Crystal, Case, Functional, V/N [Å³/atom], lab value
low cristobalite (SiO2), uniaxial strain ε = +2.4% along [100], r2SCAN meta-GGA, 15, "unstrained SiO2 (P41212): volume 14.40 Å³/atom (338 K, diffraction)"